Calculated properties

compound	space group	system	functional	remark	result	observed
HgNaO<sub>4</sub>P	Cmcm, No. 63	Si atom occupying a P lattice site, 1 in 4	HSE06	-	theoretical largest gap near E<sub>F</sub> 2.003 eV; theoretical E<sub>LUMO</sub> − E<sub>HOMO</sub> 0.760 eV; net magnetic moment of the simulation cell (spin only) 1 Bohr magnetons; largest single-site spin moment (m<sub>max</sub>) 0.395 Bohr magnetons	-
CaCuAs	P31m	-	HSE06	-	theoretical largest gap near E<sub>F</sub> 0.235 eV; theoretical E<sub>LUMO</sub> − E<sub>HOMO</sub> 0.235 eV	-
MgLa2GeO6	R-3	-	LDA	-	theoretical largest gap near E<sub>F</sub> 4.356 eV; theoretical E<sub>LUMO</sub> − E<sub>HOMO</sub> 4.356 eV	-
Ga2Al5As7	R3m	neutral Al-on-Ga antisite (site 1 of 2), 42-atom cell	evGW0@PBEsol	-	theoretical largest gap near E<sub>F</sub> 1.689 eV; theoretical E<sub>LUMO</sub> − E<sub>HOMO</sub> 1.689 eV	-
Zn3MoN4	Pmn21	Ta substituting for Mo, 1 in 4	r2SCAN	-	theoretical largest gap near E<sub>F</sub> 2.453 eV; theoretical E<sub>LUMO</sub> − E<sub>HOMO</sub> 0.000 eV	-
AsHgS<sub>3</sub>Tl	Cmce, No. 64	Ga atom occupying a Hg lattice site, 1 in 4	HSE06	-	theoretical largest gap near E<sub>F</sub> 1.492 eV; theoretical E<sub>LUMO</sub> − E<sub>HOMO</sub> 0.000 eV	-
ordered In<sub>0.2</sub>Ga<sub>0.8</sub>P	I-4, No. 82	Hg atom occupying a Ga lattice site, 1 in 12	WC	-	theoretical largest gap near E<sub>F</sub> 1.197 eV; theoretical E<sub>LUMO</sub> − E<sub>HOMO</sub> 0.000 eV	-
perovskite O<sub>3</sub>TiY	-	P atom occupying an O lattice site (5-fold site), 1 in 24	HSE06	-	theoretical largest gap near E<sub>F</sub> 0.978 eV; theoretical E<sub>LUMO</sub> − E<sub>HOMO</sub> 0.916 eV; net magnetic moment of the simulation cell (spin only) 7 Bohr magnetons; largest single-site spin moment (m<sub>max</sub>) 0.857 Bohr magnetons	undoped O3TiY (perovskite, Pnma): band gap 1.0 eV (Mott insulator)
GdTaO4	P2/c	-	HSE06	-	theoretical largest gap near E<sub>F</sub> 5.641 eV; theoretical E<sub>LUMO</sub> − E<sub>HOMO</sub> 5.641 eV; largest single-site spin moment (m<sub>max</sub>) 6.936 Bohr magnetons	-
Mg2ZnAs2	P3m1	Be substituting for Mg (6-fold site), 1 in 12	HSE06	-	theoretical largest gap near E<sub>F</sub> 1.197 eV; theoretical E<sub>LUMO</sub> − E<sub>HOMO</sub> 1.197 eV	-
Bi<sub>2</sub>STe<sub>2</sub>	P-1, No. 2	Sb atom occupying a Bi lattice site (3-fold site), 1 in 12	HSE06	-	theoretical largest gap near E<sub>F</sub> 0.810 eV; theoretical E<sub>LUMO</sub> − E<sub>HOMO</sub> 0.810 eV	undoped Bi2STe2 (R-3m): band gap 0.22 eV (polycrystal, from the Seebeck coefficient against temperature)
potassium dimolybdate (K<sub>2</sub>Mo<sub>2</sub>O<sub>7</sub>)	P-1, No. 2	N atom occupying an O lattice site (site 3 of 7), 1 in 28	r²SCAN0	-	theoretical largest gap near E<sub>F</sub> 3.814 eV; theoretical E<sub>LUMO</sub> − E<sub>HOMO</sub> 3.814 eV; net magnetic moment of the simulation cell (spin only) 1 Bohr magnetons; largest single-site spin moment (m<sub>max</sub>) 0.707 Bohr magnetons	-
LaO<sub>6</sub>Sc<sub>2</sub>Y	Pmn2<sub>1</sub>, No. 31	-	HSE06	-	theoretical largest gap near E<sub>F</sub> 6.118 eV; theoretical E<sub>LUMO</sub> − E<sub>HOMO</sub> 6.118 eV	-
sodium hexafluorogallate (Na<sub>3</sub>GaF<sub>6</sub>)	R-3, No. 148	Zn atom occupying a Ga lattice site, 1 in 4	DD-RSH-CAM	doubtful: the run may have ended in a false, metastable or unconverged electronic or spin state	theoretical largest gap near E<sub>F</sub> 9.214 eV; theoretical E<sub>LUMO</sub> − E<sub>HOMO</sub> 0.000 eV; largest single-site spin moment (m<sub>max</sub>) 0.173 Bohr magnetons	-
anti-K2NiF4-type Bi<sub>2</sub>Ca<sub>4</sub>O	-	neutral missing Ca atom (10-fold site), 35-atom cell	r2SCAN	doubtful: the moment doesn't fit the electron count, so bands are partly filled on this k-mesh	theoretical largest gap near E<sub>F</sub> 1.248 eV; theoretical E<sub>LUMO</sub> − E<sub>HOMO</sub> 0.000 eV	-
Ba3LaRu2O9	P63/mmc	neutral Ru vacancy, 30-atom cell	HSE03	-	theoretical largest gap near E<sub>F</sub> 0.565 eV; theoretical E<sub>LUMO</sub> − E<sub>HOMO</sub> 0.565 eV; net magnetic moment of the simulation cell (spin only) 4 Bohr magnetons; largest single-site spin moment (m<sub>max</sub>) 1.300 Bohr magnetons	-
wolframite-type magnesium molybdate	P2/c, No. 13	Ge atom occupying an O lattice site (next to 1 Mg and 2 Mo), 1 in 16	optB88-vdW+U	doubtful	theoretical largest gap near E<sub>F</sub> 0.919 eV	undoped MgMoO4 (C2/m): band gap 4.97 eV (single crystal, optical absorption edge)
Bi<sub>2</sub>OS<sub>2</sub>	P4/nmm, No. 129	Sb atom occupying a Bi lattice site (4-fold site), 12.5% Sb	mTASK	doubtful	theoretical largest gap near E<sub>F</sub> 1.465 eV; theoretical E<sub>LUMO</sub> − E<sub>HOMO</sub> 1.465 eV	undoped Bi2OS2 (tetragonal layered, CeOBiS2 type, P4/nmm): band gap 0.99 eV (powder, diffuse reflectance)
α-strontium metasilicate	C2/c, No. 15	Ge atom occupying an O lattice site (site 4 of 5), 1 in 18	HSE06	-	theoretical largest gap near E<sub>F</sub> 2.010 eV; theoretical E<sub>LUMO</sub> − E<sub>HOMO</sub> 2.010 eV; net magnetic moment of the simulation cell (spin only) 2 Bohr magnetons; largest single-site spin moment (m<sub>max</sub>) 0.539 Bohr magnetons	-
Ga<sub>2</sub>GeO<sub>5</sub>	Pnnm, No. 58	Re atom occupying a Ga lattice site (6-fold site), 1 in 8	r²SCAN+D3(BJ)-ATM	doubtful: the moment doesn't fit the electron count, so bands are partly filled on this k-mesh	theoretical largest gap near E<sub>F</sub> 2.220 eV; theoretical E<sub>LUMO</sub> − E<sub>HOMO</sub> 0.000 eV	-
Cr<sub>2</sub>O<sub>8</sub>RbSc	C2/m, No. 12	-	HSE06	-	theoretical largest gap near E<sub>F</sub> 3.788 eV; theoretical E<sub>LUMO</sub> − E<sub>HOMO</sub> 3.788 eV	-
MgCdS2	P-4m2	neutral Cd vacancy, 32-atom cell	RS-DDH	-	theoretical largest gap near E<sub>F</sub> 2.411 eV; theoretical E<sub>LUMO</sub> − E<sub>HOMO</sub> 0.734 eV; net magnetic moment of the simulation cell (spin only) 2 Bohr magnetons; largest single-site spin moment (m<sub>max</sub>) 0.333 Bohr magnetons	-
scheelite-type CaMoO4	I41/a	V substituting for Mo, 1 in 8	HSE06	-	theoretical largest gap near E<sub>F</sub> 3.838 eV; theoretical E<sub>LUMO</sub> − E<sub>HOMO</sub> 0.640 eV; net magnetic moment of the simulation cell (spin only) 1 Bohr magnetons; largest single-site spin moment (m<sub>max</sub>) 0.251 Bohr magnetons	undoped CaMoO4 (I41/a): band gap 4.76 eV (single crystal, optical absorption edge)
hafnium(IV) iodide (HfI<sub>4</sub>)	P-1, No. 2	neutral interstitial H, 30-atom cell	HSE06+D3(BJ)	-	theoretical largest gap near E<sub>F</sub> 2.259 eV; theoretical E<sub>LUMO</sub> − E<sub>HOMO</sub> 0.176 eV; net magnetic moment of the simulation cell (spin only) 1 Bohr magnetons; largest single-site spin moment (m<sub>max</sub>) 0.269 Bohr magnetons	-